Crystal & Symmetry & System & Functional & Remark & Result & lab value \\
\hline
Sb4SeTe5 & Imm2 & - & DFT-HSE06 & - & calculated bandgap energy 0.00 eV & - \\
Ta3TiV6W2 & R3m & - & r2SCAN+SOC & doubtful: it includes the strain energy of another functional's geometry & formation energy from the elements -0.11 eV per atom & - \\
H4K2Mg & I4/mmm & (001) surface, 13.4-Å-thick slab & DFT-HSE06 & - & slab thickness between the outermost nuclei 10.81 Å; minimum nearest-neighbour distance 1.994 Å & - \\
SiSbTe3 & R-3 & - & LMBJ & - & calculated bandgap energy 0.67 eV & band gap 0.6 eV (powder, optical absorption edge) \\